Computed values

At the PBEsol level, orthorhombic ReWO₆ (Pmma, #51) (remark: doubtful) shows a formation energy of -1.96 eV per atom.
At the revPBE level, hexagonal SnKAs (P6₃/mmc, #194) shows a computed band gap of 0.00 eV. Experimentally, SnKAs (P63mc) has a band gap of 0.65 eV (powder, diffuse reflectance).
According to PET-OMAD-S (machine-learned potential), sinoite (disilicon dinitride oxide) (at 8 GPa) has a lowest optical phonon at the zone centre (negative if imaginary) of 214.7 cm⁻¹.
At the WC level, rhombohedral PdCo₃Si₄ (R3, #146) (biaxial ε∥ = +2%, (10-10) plane) shows a volume of 11.7 Å³ per atom.
According to PBEsol, monoclinic TiZr₂Pb₃O₉ (Pm, #6) (biaxial ε∥ = -2%, (001) plane) has a lattice constant a of 4.133 Å, a lattice constant b of 3.970 Å, a lattice constant c of 12.52 Å, a density of 8.050 g/cm³, a mean distance to the nearest neighbour of 2.042 Å and a shortest distance from O to its first shell of neighbours of 1.812 Å.
According to LDA (VWN), Al2AsSb (P3m1) has a computed band gap of 0.15 eV.
At the PET-MAD-S 1.6 (machine-learned potential) level, tetragonal Ga₅PSb₄ (I-4, #82) shows a shear modulus (Hill average) of 34.28 GPa, a Young's modulus (Hill average) of 84.71 GPa, an elastic constant C11 of 91.75 GPa, an elastic constant C12 of 30.33 GPa, an elastic constant C13 of 37.89 GPa and an elastic constant C33 of 84.39 GPa.
At the PET-OMat-S (machine-learned potential) level, orthorhombic Ni₅PtFe₂ (Pmmm, #47) (biaxial ε∥ = -3.6%, (100) plane) shows a volume of 11.1 Å³ per atom.
At the r2SCAN+SOC level, trigonal Mg₂CaSb₂ (P-3m1, #164) shows a computed band gap of 0.95 eV.
At the SevenNet-l3i5 (machine-learned potential) level, trigonal Mo₂NbTaP₄ (P3m1, #156) shows a volume of 15.4 Å³ per atom.
According to r²SCAN, monoclinic Co₃CdCs₄F₁₂ (C2, #5) has a largest spin moment on one atom of 2.760 μB.
At the r²SCAN level, a 2D form of hafnium silicon telluride (biaxial in-plane strain ε = +0.5%) shows a mean distance to the nearest neighbour of 2.770 Å, a height between the outermost atoms of 6.945 Å, a shortest distance from Hf to its first shell of neighbours of 2.780 Å and a longest distance from Hf to its first shell of neighbours of 2.938 Å.